First-principles data

According to r2SCAN meta-GGA, FeScO₃ (Amm2, orthorhombic) (remark: not the ground state) has a ρ_calc of 3.843 g/cm³, a ⟨d_NN⟩ of 1.956 Å, a unit-cell edge length a of 3.274 Å, a cell length b of 3.965 Å, a lattice parameter c of 9.905 Å and a mean bond length between the Sc site and its 6 nearest neighbours of 2.113 Å. According to optPBE-vdW, Sn₃HfS₆Te₂ (P3m1, trigonal) has a formation enthalpy of -0.62 eV/atom. According to DFT (PBEsol), W₅HfTa₂ (P4̄m2, tetragonal) has a lowest optical-branch frequency at the BZ center (negative for an imaginary mode) of 118.3 cm^-1, a phonon-limited in-plane resistivity ρ_ab at 300 K of 7.794 μΩ cm, a phonon-limited resistivity along the c axis at 300 K of 8.124 μΩ cm, an EPC constant λ of 0.336 and an electronic mean free path at T = 300 K of 10.37 nm. At the r2SCAN+rVV10 level, Ba2Ca4HfO8 (I4/mmm) shows a harmonic average of the effective mass of holes over crystal directions of 0.781 m_e. At the r2SCAN meta-GGA level, ordered Si₀.₁₂₅Ge₀.₈₇₅ (R3, rhombohedral) shows a density of states within about 0.4 eV of the Fermi energy of 0.176 states/eV per atom, a highest Γ-point phonon frequency of the simulation cell of 351.4 cm^-1 and a ΔE_mix vs. Ia3̄ Si and Ia3̄ Ge of 6.836 meV per atom. At the PBEsol on HSE06 bands with spin–orbit coupling level, β-SiC ((111) in-plane biaxial strain of -0.5%) shows an electron mobility averaged over all directions at 300 K of 2232 cm² V⁻¹ s⁻¹, an average electron mobility in the strained plane at 300 K of 2212 cm² V⁻¹ s⁻¹, an electron drift mobility at 300 K, perpendicular to the strain plane of 2273 cm² V⁻¹ s⁻¹, a p-type carrier mobility at 300 K (orientational average) of 201.9 cm² V⁻¹ s⁻¹, an average hole mobility in the strained plane at 300 K of 255.1 cm² V⁻¹ s⁻¹ and a 300 K hole mobility in the direction normal to the strained plane of 95.34 cm² V⁻¹ s⁻¹. In the lab, unstrained SiC (3C, F-43m) shows a hole mobility of 100 cm²/(V s) (298 K). In the lab, unstrained SiC (F-43m) shows an electron mobility of 800 cm²/(V s) (295 K, Hall mobility). According to SOGGA, Mg3ZrAg4 (P4/mmm) (remark: without LO-TO splitting) has a maximum zone-center phonon frequency (no LO-TO splitting) of 249 cm^-1. According to r2SCAN meta-GGA, Ti₃C (R3̄c, rhombohedral) (keeping the Ti₃O lattice) has a calculated energy gap of 0.00 eV. According to r2SCAN meta-GGA, Rb2SeF6 (Fm-3m) (remark: without LO-TO splitting) has a maximum zone-center phonon frequency (no LO-TO splitting) of 529 cm^-1. According to PET-OMat-S (machine-learned potential), Pd₃Sc₂Mg (P4/mmm, tetragonal) has a lowest optical-branch frequency at the BZ center (negative for an imaginary mode) of 78.25 cm^-1. At the DFT (PBEsol) level, LaCuGa2Al (Imm2) (on the lattice of LaPtGa2Al) shows an EPC constant λ of 0.319 and an electronic mean free path at T = 300 K of 11.67 nm. According to r2SCAN meta-GGA, AlAu₂Ti (P6₃/mmc, hexagonal) has a cell volume per atom of 17.2 Å³ per atom. At the BEEF-vdW level, TaAgCl₆ (R3̄, rhombohedral) shows an electron effective mass m* of 1.30 m_e. According to HISS, MgCu₂SiSe₂Te₂ (Fmm2, orthorhombic) has a calculated minimum direct band gap of 1.947 eV and a harmonic average of the effective mass of holes over crystal directions of 0.379 m_e. According to PBE0, Zn₂BeCdO₄ (I4̄2m, tetragonal) has a bulk modulus B_0 of 149 GPa. According to DFT (PBEsol), Tl₂Ba₂O₅ (Ima2, orthorhombic) ((001) in-plane biaxial strain of +1.2%) has an elastic strain energy of 2.146 meV per atom and an average of the two in-plane principal stresses (tension taken as positive) of 1.582 GPa.